Calculated properties

When Ca2 H6 Os1 (space group Fm-3m, No. 225) is calculated with PBEsol, the lattice parameter along the a axis is 7.147 Å, the ρ is 5.029 g/cm3, the mean nearest-neighbour (NN) spacing is 1.896 Å and the min. internuclear distance is 1.715 Å.
We ran PBEsol on an Ag substitutional on Au (6-fold site) in Au7 Cs4 Sn2 (space group R-3m, No. 166) (1 of 14 replaced) and found that its lattice parameter along the a axis is 6.868 Å, its c-axis length is 29.28 Å, its average distance from the impurity site to the 6 nearest atoms is 2.772 Å and its relative variation of the volume per atom is 0.341 %.
We ran rev-vdW-DF2 on Mo1 Se2 Te2 W1 (space group P3m1, No. 156) (ε$_{biaxial}$ = +2.25%, strain plane (0001)) and found that its lattice parameter along the a axis is 3.463 Å and its c-axis length is 13.45 Å.
When TaNbN2 (space group P-3m1) is calculated with PBEsol, the lattice parameter along the a axis is 2.899 Å, the c-axis length is 5.831 Å, the ρ is 11.81 g/cm3, the mean nearest-neighbour (NN) spacing is 2.212 Å and the min. internuclear distance is 2.205 Å.
When Pd6AlBBi (space group P-6) is calculated with r2SCAN, the lattice parameter along the a axis is 7.065 Å and the c-axis length is 3.130 Å.
When a Cl substitutional on O (site 1 of 3) in O8 Ti1 V3 (space group Cmmm, No. 65) (1 of 16 replaced) is calculated with PBE, the lattice parameter along the a axis is 6.393 Å, the b lattice parameter is 7.083 Å, the c-axis length is 5.810 Å, the average distance from the impurity site to the 3 nearest atoms is 2.415 Å and the relative variation of the volume per atom is 8.214 %.
When Si substituting for P in TlAlPAs (space group Pmm2) (1 in 8) is calculated with PBE, the lattice parameter along the a axis is 4.139 Å, the b lattice parameter is 4.186 Å, the c-axis length is 5.976 Å, the average distance from the impurity site to the 4 nearest atoms is 2.532 Å and the relative variation of the volume per atom is 0.445 %.
As measured, LiAsO3 (R-3) has a = 4.808, c = 14.21 Å (diffraction). We ran LDA on ilmenite-type LiAsO3 (space group R-3) and found that its lattice parameter along the a axis is 4.805 Å and its c-axis length is 13.89 Å.
We ran r2SCAN on Cr1 Cs1 F6 K1 Rb1 (space group F-43m, No. 216) and found that its lattice parameter along the a axis is 8.904 Å.
When an Al substitutional on Sn (site 2 of 2) in Cd1 Mg1 O6 Sn2 (space group R3, No. 146) (x_Al = 12.5%) is calculated with PBEsol, the lattice parameter along the a axis is 5.352 Å, the c-axis length is 14.37 Å, the average distance from the impurity site to the 6 nearest atoms is 1.956 Å and the relative variation of the volume per atom is -2.089 %.
We ran PBE on a P substitutional on Ge in ordered Sn$_{0.375}$Si$_{0.125}$Ge$_{0.5}$ (space group P-43m, No. 215) (x_P = 25%) and found that its lattice parameter along the a axis is 6.037 Å, its average distance from the impurity site to the 4 nearest atoms is 2.602 Å and its relative variation of the volume per atom is -0.877 %.
We ran LDA on Mg3Zn2O5 (space group C2/m) and found that its lattice parameter along the a axis is 9.828 Å, its b lattice parameter is 2.964 Å and its c-axis length is 7.243 Å.
We ran PBE on a Cd substitutional on Ga in As1 Ga1 In1 P1 (space group R3m, No. 160) (x_Cd = 25%) and found that its lattice parameter along the a axis is 4.175 Å, its c-axis length is 20.42 Å, its average distance from the impurity site to the 4 nearest atoms is 2.595 Å and its relative variation of the volume per atom is 2.352 %.
We ran PBEsol on InGaAsSb (space group P3m1) and found that its lattice parameter along the a axis is 4.293 Å, its c-axis length is 7.151 Å, its ρ is 5.546 g/cm3, its mean nearest-neighbour (NN) spacing is 2.610 Å and its min. internuclear distance is 2.574 Å.
When H3 In1 Mn1 (space group R3m, No. 160) is calculated with PBEsol, the lattice parameter along the a axis is 4.732 Å and the c-axis length is 6.174 Å.
We ran PBE on Ge4 Sc1 V1 (space group F222, No. 22) and found that its lattice parameter along the a axis is 5.094 Å, its b lattice parameter is 8.719 Å, its c-axis length is 8.925 Å, its ρ is 6.475 g/cm3, its mean nearest-neighbour (NN) spacing is 2.669 Å and its min. internuclear distance is 2.668 Å.
We ran PBEsol on ScNi3 (space group Pm-3m) and found that its lattice parameter along the a axis is 3.655 Å.
We ran PBEsol on Ba3CdF8 (space group Pm) and found that its lattice parameter along the a axis is 6.613 Å, its b lattice parameter is 3.978 Å and its c-axis length is 7.528 Å.
We ran r2SCAN on Pb1 Se1 Sn1 Te1 (space group R3m, No. 160) and found that its lattice parameter along the a axis is 4.439 Å and its c-axis length is 21.72 Å.
We ran r2SCAN on an Au substitutional on Ag (next to 12 Ag) in Ag3 Al4 (space group I4/mmm, No. 139) (x_Au = 6.67%) and found that its lattice parameter along the a axis is 2.856 Å, its c-axis length is 28.21 Å, its average distance from the impurity site to the 12 nearest atoms is 2.918 Å and its relative variation of the volume per atom is 0.078 %.
When Se4 Sn1 V1 (space group P2/m, No. 10) is calculated with PBE+D3(BJ), the lattice parameter along the a axis is 5.674 Å, the b lattice parameter is 3.560 Å, the c-axis length is 6.639 Å, the ρ is 6.013 g/cm3, the mean nearest-neighbour (NN) spacing is 2.539 Å and the conventional unit-cell parameter β is 91.67 deg.
When a Cd substitutional on Mg in Cu1 Mg1 Zn1 (space group Imma, No. 74) (x_Cd = 25%) is calculated with PBEsol, the lattice parameter along the a axis is 4.988 Å, the b lattice parameter is 5.006 Å, the c-axis length is 7.069 Å, the average distance from the impurity site to the 16 nearest atoms is 2.966 Å and the relative variation of the volume per atom is -0.155 %.
In experiments on B2 C1 La1 Rh2 (I4/mmm), a = 3.896, c = 10.247 Å (polycrystal, powder X-ray diffraction). When B2 C1 La1 Rh2 (space group I4/mmm, No. 139) is calculated with PBEsol, the lattice parameter along the a axis is 3.851 Å and the c-axis length is 10.26 Å.
When ordered LiCl$_{0.5}$I$_{0.5}$ (space group R-3m, No. 166) is calculated with PBE, the lattice parameter along the a axis is 3.987 Å, the c-axis length is 19.34 Å, the ρ is 3.298 g/cm3, the mean nearest-neighbour (NN) spacing is 2.758 Å and the min. internuclear distance is 2.702 Å.